Computed values

HSE06+D3 run on triclinic C9H6AuClN3PS3 in P-1, at p = 6 GPa finished: computed direct band gap = 3.641 eV, orientationally averaged effective hole mass (harmonic average) = 1.325 m_e
GGA-PBEsol run on trigonal O6 Sc1 Ta1 Zr1 in P-31c finished: computed direct band gap = 3.651 eV
rev-vdW-DF2 run on triclinic S4 Sn1 Te1 in P-1, +0.5% (100) biaxial strain finished: computed direct band gap = 0.802 eV
HSE run on chalcopyrite AGS in I-42d, +1.6% (100) biaxial strain finished: computed direct band gap = 2.226 eV, orientationally averaged effective hole mass (harmonic average) = 0.567 m_e, strain energy Es = 2.171 meV atom⁻¹, avg. in-plane stress (+ = tension) = 1.063 GPa [measured: unstrained AgGaS2 (I-42d): band gap 2.7 eV (300 K, thermal gap)]
HSE06+D3(BJ) run on monoclinic C8H8BrNSe2 in P2_1 finished: computed direct band gap = 2.339 eV
evGW@r2SCAN run on triclinic Mg3 Pb1 S6 Zn2 in P1 finished: computed direct band gap = 3.829 eV
HSE run on tetragonal Ag1 As1 Li2 Te4 in I-42m, lattice parameters set to AgCu2AsTe4 values finished: computed direct band gap = 1.054 eV
rev-vdW-DF2 run on monoclinic B1 F2 in P2_1/c finished: computed direct band gap = 4.915 eV
HSE run on orthorhombic Bi1 O4 Sc1 in Cmmm finished: computed direct band gap = 1.931 eV, orientationally averaged effective hole mass (harmonic average) = 1.600 m_e
SCAN0 run on BeAg2SiTe4 in I-42m finished: computed direct band gap = 1.761 eV
rev-vdW-DF2 run on δ-gallium monoselenide, under +4.5% shear between [1-100] and [11-20] finished: computed direct band gap = 0.667 eV [measured: GaSe (P63mc): band gap 3.5 eV (film, 1 layer, 77 K, scanning tunnelling spectroscopy)]
LDA run on rhombohedral Al1 As1 Mg1 Se1 in R3m finished: computed direct band gap = 1.665 eV
HSE run on Pb2Bi2S3Po2 in P-3m1 finished: computed direct band gap = 0.621 eV, orientationally averaged effective hole mass (harmonic average) = 0.141 m_e
r²SCAN run on orthorhombic Al2 Mg1 Te4 in Ama2 finished: computed direct band gap = 1.410 eV
HSE run on monoclinic Hg5 S3 Se2 Sn1 Te1 in Cm, lattice parameters set to SnPb5S3TeSe2 values finished: computed direct band gap = 0.735 eV
MS-PBEl run on tetragonal Au1 Br6 Cs2 H1 in I4/mmm, lattice parameters set to Cs2HAuI6 values finished: computed direct band gap = 1.622 eV
HSE run on half-Heusler TiPtGe, +1.2% (110) biaxial strain finished: computed direct band gap = 2.450 eV, orientationally averaged effective hole mass (harmonic average) = 0.595 m_e, strain energy Es = 4.592 meV atom⁻¹, avg. in-plane stress (+ = tension) = 3.457 GPa
r²SCAN run on orthorhombic Cd5 Mg2 O7 in Imm2 finished: computed direct band gap = 0.725 eV
mBEEF run on Ba2ZrO2Se2 in I4/mmm, on the lattice of Sr2ZrO2Se2 finished: computed direct band gap = 2.064 eV
HSE run on monoclinic Ag2 Ga2 S5 Zn1 in Cm finished: computed direct band gap = 1.702 eV
HSE run on monoclinic Ba2 O10 P2 U1 in C2/m finished: computed direct band gap = 4.380 eV
HISS run on rhombohedral SrPbO3 (strontium metaplumbate) in R-3c, lattice parameters set to SrTiO3 values finished: computed direct band gap = 3.519 eV [measured: unstrained SrPbO3 (Pnma): band gap 1.76 eV (optical)]
HSE06+D3(BJ) run on rhombohedral Br6 Cu2 Te1 in R-3 finished: computed direct band gap = 2.594 eV, orientationally averaged effective hole mass (harmonic average) = 1.202 m_e
HSE run on La6Mn2InGaS14 in P3, no spin finished: computed direct band gap = 1.737 eV